Calculated properties

Formula & Symmetry & Case & measured & Theory & Remark & Result \\
\hline
tetragonal BiOBr & - & -4.5% (001) biaxial strain & BiOBr (layered BiOBr, P4/nmm): refractive index = 2.2 (nanostructure, at 1550 nm, in the basal plane, spectral ellipsometry) & r²SCAN+D3(BJ) & - & photon energy at which the absorption coefficient reaches 10 μm⁻¹ 4.115 eV; optical reflectivity at a wavelength of 589 nm 19.84 %; refractive index at 589 nm 2.606; extinction coefficient at 589 nm 0.000; refractive index at 193 nm 2.230; extinction coefficient at 193 nm 2.156 \\
AgAlS2 & R3m & - & AgAlS2 (chalcopyrite, I-42d): refractive index = 2.3 & LDA & - & photon energy at which the absorption coefficient reaches 10 μm⁻¹ 2.609 eV; optical reflectivity at a wavelength of 589 nm 28.83 %; refractive index at 589 nm 3.314; extinction coefficient at 589 nm 0.122; refractive index at 193 nm 2.450; extinction coefficient at 193 nm 1.984 \\
ZnCdSbN$_3$ & Cm & - & - & HSE06 & doubtful: the result may have an error that comes from the set-up or the analysis & photon energy at which the absorption coefficient reaches 10 μm⁻¹ 2.278 eV \\
CdAs2 & I4122 & +2% biaxial strain in the (110) plane & - & r2SCAN & - & photon energy at which the absorption coefficient reaches 10 μm⁻¹ 1.762 eV; optical reflectivity at a wavelength of 589 nm 43.71 %; refractive index at 589 nm 4.654; extinction coefficient at 589 nm 1.051; refractive index at 193 nm 1.229; extinction coefficient at 193 nm 2.196 \\
Li$_2$AgAsSeS$_3$ & Cm & - & - & HSE06 & - & photon energy at which the absorption coefficient reaches 10 μm⁻¹ 2.693 eV; optical reflectivity at a wavelength of 589 nm 22.73 %; refractive index at 589 nm 2.822; extinction coefficient at 589 nm 0.000; refractive index at 193 nm 1.862; extinction coefficient at 193 nm 1.175 \\
GaAlSTeSe & P1 & -0.5% (100) biaxial strain & - & B3PW91 & - & photon energy at which the absorption coefficient reaches 10 μm⁻¹ 3.688 eV; optical reflectivity at a wavelength of 589 nm 19.62 %; refractive index at 589 nm 2.590; extinction coefficient at 589 nm 0.000; refractive index at 193 nm 2.755; extinction coefficient at 193 nm 2.091 \\
K$_2$CdGeSe$_4$ & I$\bar{4}$ & - & - & LAK & - & photon energy at which the absorption coefficient reaches 10 μm⁻¹ 3.055 eV; optical reflectivity at a wavelength of 589 nm 17.38 %; refractive index at 589 nm 2.430; extinction coefficient at 589 nm 0.000; refractive index at 193 nm 1.772; extinction coefficient at 193 nm 1.504 \\
ordered AuIn0.25Ga0.25Al0.5S2 & Amm2, #38 & - & - & HSE06 & - & photon energy at which the absorption coefficient reaches 10 μm⁻¹ 2.998 eV; optical reflectivity at a wavelength of 589 nm 20.78 %; refractive index at 589 nm 2.668; extinction coefficient at 589 nm 0.126; refractive index at 193 nm 2.629; extinction coefficient at 193 nm 1.249 \\
Rb$_2$InBiCl$_6$ & Fm$\bar{3}$m & - & - & evGW0@r²SCAN & - & photon energy at which the absorption coefficient reaches 10 μm⁻¹ 2.797 eV; optical reflectivity at a wavelength of 589 nm 13.30 %; refractive index at 589 nm 2.148; extinction coefficient at 589 nm 0.000; refractive index at 193 nm 1.704; extinction coefficient at 193 nm 0.526 \\
LiCu$_3$ZrTe$_4$ & P$\bar{4}$3m & - & - & HSE06 & - & photon energy at which the absorption coefficient reaches 10 μm⁻¹ 2.871 eV; optical reflectivity at a wavelength of 589 nm 24.88 %; refractive index at 589 nm 2.990; extinction coefficient at 589 nm 0.000; refractive index at 193 nm 2.102; extinction coefficient at 193 nm 1.669 \\
Sc$_3$InO$_6$ & R3 & - & - & MS-B86bl & - & photon energy at which the absorption coefficient reaches 10 μm⁻¹ 4.891 eV; optical reflectivity at a wavelength of 589 nm 13.40 %; refractive index at 589 nm 2.155; extinction coefficient at 589 nm 0.000; refractive index at 193 nm 2.506; extinction coefficient at 193 nm 1.256 \\
Li$_4$SnSiS$_6$ & P1 & - & - & PBEsol & - & photon energy at which the absorption coefficient reaches 10 μm⁻¹ 2.767 eV; optical reflectivity at a wavelength of 589 nm 19.36 %; refractive index at 589 nm 2.572; extinction coefficient at 589 nm 0.000; refractive index at 193 nm 2.301; extinction coefficient at 193 nm 1.503 \\
orthorhombic CsPbBr$_3$ & - & uniaxially strained by -2.4% along [010], zero transverse strain & - & r2SCAN & - & photon energy at which the absorption coefficient reaches 10 μm⁻¹ 4.201 eV; optical reflectivity at a wavelength of 589 nm 12.74 %; refractive index at 589 nm 2.110; extinction coefficient at 589 nm 0.000; refractive index at 193 nm 1.311; extinction coefficient at 193 nm 1.502 \\
ZnN4H8Cl2 & C2/m & - & - & SOGGA11 & doubtful: it relaxed to a cell whose proportions differ from the given one's by over 8% & photon energy at which the absorption coefficient reaches 10 μm⁻¹ 5.147 eV; optical reflectivity at a wavelength of 589 nm 5.201 %; refractive index at 589 nm 1.591; extinction coefficient at 589 nm 0.000; refractive index at 193 nm 1.894; extinction coefficient at 193 nm 0.361 \\
LaHfSbO$_6$ & P312 & -0.5% (11$\bar{2}$0) biaxial strain & - & PBEsol0 & - & photon energy at which the absorption coefficient reaches 10 μm⁻¹ 6.655 eV; optical reflectivity at a wavelength of 589 nm 9.025 %; refractive index at 589 nm 1.859; extinction coefficient at 589 nm 0.000; refractive index at 193 nm 2.320; extinction coefficient at 193 nm 0.052 \\
coesite (SiO$_2$) & C2/c & -1% (100) biaxial strain & unstrained SiO2 (coesite, C2/c): refractive index = 1.6 (at 589 nm) & r2SCAN & - & photon energy at which the absorption coefficient reaches 10 μm⁻¹ 8.452 eV; optical reflectivity at a wavelength of 589 nm 5.184 %; refractive index at 589 nm 1.590; extinction coefficient at 589 nm 0.000; refractive index at 193 nm 1.728; extinction coefficient at 193 nm 0.000 \\